Computed values

crystal & symmetry & system & functional & remark & result & expt. \\
\hline
ordered Si0.125Ge0.875 & Cm & neutral interstitial Ge, supercell size: 32 atoms & GFN1-xTB (tight binding) & - & density of states within about 0.4 eV of the Fermi energy 0.211 states/eV per atom & - \\
graphite (C) & P63/mmc & 2D form, 3-layer-thick film & rev-vdW-DF2 & - & energy of cleavage 0.4 J m⁻² & - \\
La2HgPbSi2(010) surface & Imm2 & 6.8 Å thick film & PBEsol & - & WF 3.2 eV & - \\
In2NP & P3m1 & neutral N vacancy, 36-atom cell & PBEsol & - & mean radial displacement of the defect's first coordination shell (positive outward) 0.001 Å; maximum host-atom displacement Δr_max 0.694 Å & - \\
NaSi2N3 & Cmc21 & - & PBEsol & - & volume per atom 11 Å³ per atom & volume 10.59 Å³/atom (293 K, diffraction) \\
ordered Mg0.6Zn0.4O & I4/mmm & In atom occupying a Mg lattice site (site 1 of 2), site fraction 1/15 & r2SCAN & - & a-axis lattice constant 3.009 Å; lattice constant c 21.52 Å; average nearest-neighbor distance at the 6-coordinate dopant site 2.179 Å; ΔV/V (per-atom volumes) 2.803 % & - \\
GeSSe & - & neutral Se vacancy in a sheet, under -1% of biaxial strain in its plane, 36-atom cell, from the pure elements & r2SCAN & doubtful: it includes the strain energy of another functional's geometry & energy of formation 0.1 eV & - \\
BN & - & Ge atom occupying a N lattice site in a sheet, site fraction 1/16 & optB86b-vdW & - & ionization energy 5.3 eV & - \\
D023 HfAl3 & I4/mmm & Ta substituting for Hf, 1 in 10 & r2SCAN & - & a-axis lattice constant 3.967 Å; lattice constant c 17.00 Å; average nearest-neighbor distance at the 12-coordinate dopant site 2.851 Å; ΔV/V (per-atom volumes) -0.748 % & - \\
Te5Se3 & I4/mmm & - & PET-OMAD-S (machine-learned potential) & - & Debye temperature Θ_D from the average sound velocity 165.7 K & - \\
ordered AlP0.5Sb0.5(11-20) surface & P3m1 & 10.2 Å thick film & PBEsol & - & calculated energy gap 0.9 eV & - \\
zinc-blende CdTe & F-43m & neutral Cd vacancy, 32-atom cell, Cd-rich & LDA & - & energy of formation 2.4 eV & - \\